DFT results

Q: What does GFN1-xTB (tight binding) give for monoclinic GaAl3As2PSb (Pm, No. 6)?
A: The mean atomic volume is 22.9 Å³/atom.

Task: estimate the GGA-PBEsol result for tetragonal ScHfZnIn (P4mm, No. 99).
Answer: lowest q = 0 optical phonon frequency ν_opt (minus sign if imaginary) 98.87 1/cm, ab-plane electron-phonon resistivity at 300 K 43.38 μΩ-cm, 300 K lattice-scattering resistivity along c 72.37 μΩ-cm, λe-ph 0.274 and electron mean free path (EMFP) at 300 K 4.817 nm

Q: What does PET-OMAD-S (machine-learned potential) give for rhombohedral LuAuSSe (R-3m, No. 166)?
A: The lowest q = 0 optical phonon frequency ν_opt (minus sign if imaginary) is -45.02 1/cm.

Q: What does HSEsol give for tetragonal CsLiMnTe2 (I-4m2, No. 119) ((001) biaxial strain, ε = -0.8%) (remark: not the ground state)?
A: The magnetic moment is 1.00 Bohr magnetons per atom.

Task: estimate the GGA-PBEsol result for trigonal Ti3Cu2Al3 (P3m1, No. 156).
Answer: transverse acoustic velocity vT in polycrystalline form 3.288 km s⁻¹ and elastic Debye temperature θD 439.9 K

Q: What does PET-OMAD-S (machine-learned potential) give for cubic AuPdSn (F-43m, No. 216) (remark: doubtful: the cell is unstable against strain in DFT)?
A: The C11 is 94.00 GPa, the C12 is 122.6 GPa and the C44 is -28.59 GPa.

Q: What does WC give for AgAlGeSe2S2 (C2) (remark: doubtful)?
A: The orientationally averaged effective hole mass (harmonic average) is 0.344 m0.

Q: What does rSCAN give for cubic CsTcF6 (Fm-3m, No. 225)?
A: The DOS near EF (about ±0.2 eV) is 2.088 states/eV per atom.

Task: estimate the PET-MAD-S 1.6 (machine-learned potential) result for tetragonal Y3Sc2InN6 (P4/mmm, No. 123).
Answer: formation enthalpy -1.67 eV/atom

Task: estimate the MACE-MPA-0 (machine-learned potential) result for monoclinic Hf5Te (C2/m, No. 12) (remark: doubtful: it relaxed to a cell whose proportions differ from the given one's by over 8%; without LO-TO splitting).
Answer: ω_max(Γ) 108 1/cm

Task: estimate the rSCAN result for orthorhombic CsRbLi4As2 (Pmm2, No. 25) (remark: doubtful).
Answer: orientationally averaged effective hole mass (harmonic average) 0.448 m0

Q: What does WC give for orthorhombic Cs3NbO4 (Imm2, No. 44) (remark: doubtful)?
A: The orientationally averaged effective hole mass (harmonic average) is 4.726 m0.

Task: estimate the B1WC result for monoclinic BaBi2O4 (C2/m, No. 12) (under 6 GPa).
Answer: computed VBM–CBM gap 3.51 eV

Q: What does SevenNet-0+D3(BJ) (machine-learned potential) give for rhombohedral Li2YO6I (R-3, No. 148)?
A: The formation enthalpy is -1.92 eV/atom.

Task: estimate the HSE06 hybrid DFT result for tetragonal TiNbWAl (P4mm, No. 99) (under 5 GPa).
Answer: DOS near EF (about ±0.2 eV) 0.371 states/eV per atom and mean Fermi velocity ⟨vF⟩ 3.116 10⁵ m/s

Task: estimate the r2SCAN meta-GGA result for MgCdSe2 (I-42d).
Answer: lowest q = 0 optical phonon frequency ν_opt (minus sign if imaginary) 53.58 1/cm, average lattice thermal conductivity at 300 K 6.067 W/m-K, phonon thermal conductivity perpendicular to the c-axis at 300 K 5.958 W/m-K, lattice thermal conductivity κL along c at 300 K 6.285 W/m-K and orientation-averaged phonon thermal conductivity at 300 K for isotopically pure material 6.236 W/m-K

Task: estimate the TM result for hexagonal TaN (P-62m, No. 189) ((0001) biaxial strain, ε = -1.6%).
Answer: mean atomic volume 11.1 Å³/atom
When unstrained TaN (P-62m) is measured, the volume is 11.34 Å³/atom (diffraction).

Q: What does AM05 give for alpha-SnS (Pnma) (+3% biaxial strain in the (001) plane)?
A: The computed lowest direct bandgap is 0.922 eV.
Experimentally, unstrained SnS (orthorhombic layered Pmcn, Pnma) has a smallest direct gap of 1.29 eV (300 K, polarised photoluminescence).

Q: What does GGA-PBEsol give for tetragonal NaBa4AgC2O10 (I-42m, No. 121) (under 12 GPa)?
A: The computed VBM–CBM gap is 2.17 eV.

Task: estimate the r2SCAN meta-GGA result for CuAl3 (C2/m).
Answer: DOS near EF (about ±0.2 eV) 0.333 states/eV per atom, mean Fermi velocity ⟨vF⟩ 11.41 10⁵ m/s, Drude plasma energy ħω_p averaged over directions 9.684 eV and (ρλ)_avg over directions 6.891 10⁻¹⁶ Ω m²

Task: estimate the SevenNet-0 (machine-learned potential) result for trigonal SrCaAu2Ga2 (P-3m1, No. 164).
Answer: C44 12.91 GPa, Poisson's ratio (Voigt–Reuss–Hill average) 0.355, longitudinal sound velocity vl (polycrystalline) 2.976 km s⁻¹, transverse acoustic velocity vT in polycrystalline form 1.413 km s⁻¹ and elastic Debye temperature θD 164.2 K

Task: estimate the GGA-PBEsol result for rhombohedral Cu6TeSe6 (R-3m, No. 166).
Answer: lowest q = 0 optical phonon frequency ν_opt (minus sign if imaginary) 44.71 1/cm

Task: estimate the r²SCAN+SOC result for Rb2NaLuF6 (I4/m).
Answer: formation enthalpy -3.58 eV/atom

Q: What does GGA-PBEsol give for cubic ScTiMn4 (F-43m, No. 216) ((111) biaxial strain, ε = -2%)?
A: The lowest q = 0 optical phonon frequency ν_opt (minus sign if imaginary) is 171.8 1/cm.